DFT results

Task: estimate the DFT-LDA result for Rb₂TeBr₆ [Fm3̄m].
Answer: volume per atom 31.5 A^3/atom

Q: What does DFT (PBEsol) give for Ca3AsBr3 [Pm-3m]?
A: The volume per atom is 28.7 A^3/atom.

Q: What does DFT (PBEsol) give for Mg₄Ge₂SnSiN₈ [P1]?
A: The volume per atom is 12.0 A^3/atom.

Task: estimate the DFT (PBE) result for Hf₄C₃ [Fmmm].
Answer: volume per atom 14.2 A^3/atom

Q: What does PET-OMAD-S (machine-learned potential) give for ZrPtSi₂ [Pmn2₁]?
A: The volume per atom is 15.4 A^3/atom.

Task: estimate the PET-OMat-S (machine-learned potential) result for Li6Sb2SeS5 [P1].
Answer: volume per atom 21.2 A^3/atom

Experiment gives InTe (Fm-3m) a volume of 29.22 Å³/atom (diffraction).
Task: estimate the DFT-LDA result for NaCl-type InTe.
Answer: volume per atom 28.4 A^3/atom

Q: What does r2SCAN meta-GGA give for La2Zn [I4/mcm]?
A: The volume per atom is 28.5 A^3/atom.